First-principles data

Calculations on ordered K0.5Na0.5ZnF3 [No. 225] with LAK yield a conduction-band effective mass of 0.47 m_0.

With WC, we obtain for Bi2TiFeO6 [No. 38] (remark: doubtful: the gap is so narrow that the bands may be crossed or inverted) a computed band-gap energy of 0.07 eV.

Calculations on LiBiCrO4 [No. 95] with PBE+U yield a volume per atom of 13.1 Å^3/atom.

Calculations on SnHg3Hf4O12 [Im-3] with MACE-MPA-0 (machine-learned potential) yield a bulk modulus K of 173 GPa.

With r2SCAN+rVV10, we obtain for GaPbTe [No. 166] a volume per atom of 31.9 Å^3/atom.

With HSE06@PBE, we obtain for ordered SnS1.5Se0.5 [No. 156] (under biaxial strain of -2.4% in the (0001) plane) a computed minimum direct band gap of 1.724 eV.

With r2SCAN, we obtain for Pt [Fm-3m] a volume per atom of 15.3 Å^3/atom. Experiment gives Pt (Fm-3m) a volume of 15.09 Å³/atom (diffraction).

Calculations on Zn3Ga2O6 [R3m] (+3% shear strain between [11-20] and [1-100]) with PBE yield a conduction-band effective mass of 0.17 m_0.

With PBE+D3(BJ), we obtain for In2TeSe [Cm] (-1.6% uniaxial strain along [100]) a longest In bond length in the first coordination shell of 2.843 angstrom and a mean lateral strain ε_lat of 0.453 %.

With LDA, we obtain for Ti3WIrCu5 [Amm2] (at 8 GPa) a volume per atom of 12.6 Å^3/atom.

Calculations on MgCuZn4O6 [No. 156] (in the MgCdZn4O6 lattice) with PBEsol yield a net magnetization of 0.01 Bohr magnetons per atom.

With r2SCAN, we obtain for thallium hexachlorostannate (Tl2SnCl6) [No. 225] (in the K2SnCl6 lattice) a conduction-band effective mass of 0.48 m_0.